Ti3Ru5RhAl3 (space group P4mm, no. 99) by PET-OMat-S (machine-learned potential) (remark: without LO-TO splitting) → top optical phonon 363 cm⁻¹
SnGeSiN4 (space group Pm, no. 6) by PET-OMat-S+D3(BJ) (machine-learned potential) (remark: without LO-TO splitting) → top optical phonon 941 cm⁻¹
MgZnO2 (space group Pmma, no. 51), +2% biaxial strain parallel to (100), zero out-of-plane strain by PBE+D3(BJ) (remark: without LO-TO splitting) → top optical phonon 507 cm⁻¹
tin monoxide (space group Pmn21, no. 31), +1% [001] uniaxial strain, lateral dimensions fixed by PET-OMat-S+D3(BJ) (machine-learned potential) (remark: without LO-TO splitting) → top optical phonon 467 cm⁻¹
ScRe6Ge6 (space group P6/mmm) by DFT (LDA) (remark: without LO-TO splitting) → top optical phonon 301 cm⁻¹
PbSn2SSe2 (space group P-3m1, no. 164), -1.2% biaxial strain parallel to (11-20) by PET-OMat-S (machine-learned potential) (remark: without LO-TO splitting) → top optical phonon 188 cm⁻¹
Ba2HfZrO6 (space group P4/mmm), -1.6% biaxial strain in the (110) plane by DFT (PBEsol) (remark: without LO-TO splitting) → top optical phonon 792 cm⁻¹
cubic Cs3Sb (space group Fm-3m) by PET-OMAD-S (machine-learned potential) (remark: without LO-TO splitting) → top optical phonon 73 cm⁻¹
α-calcium fluoride by WC (remark: without LO-TO splitting) → top optical phonon 332 cm⁻¹ [experiment: highest zone-centre phonon = 323 cm⁻¹ (fluorite, single crystal, 300 K, Raman spectroscopy)]
tungsten ditelluride, ultrathin sheet by MACE-MPA-0 (machine-learned potential) (remark: without LO-TO splitting) → top optical phonon 234 cm⁻¹
hcp cadmium by DFT (PBEsol) (remark: without LO-TO splitting) → top optical phonon 118 cm⁻¹
scheelite hafnium germanate, +2.25% [110] uniaxial strain by SevenNet-0 (machine-learned potential) (remark: without LO-TO splitting) → top optical phonon 723 cm⁻¹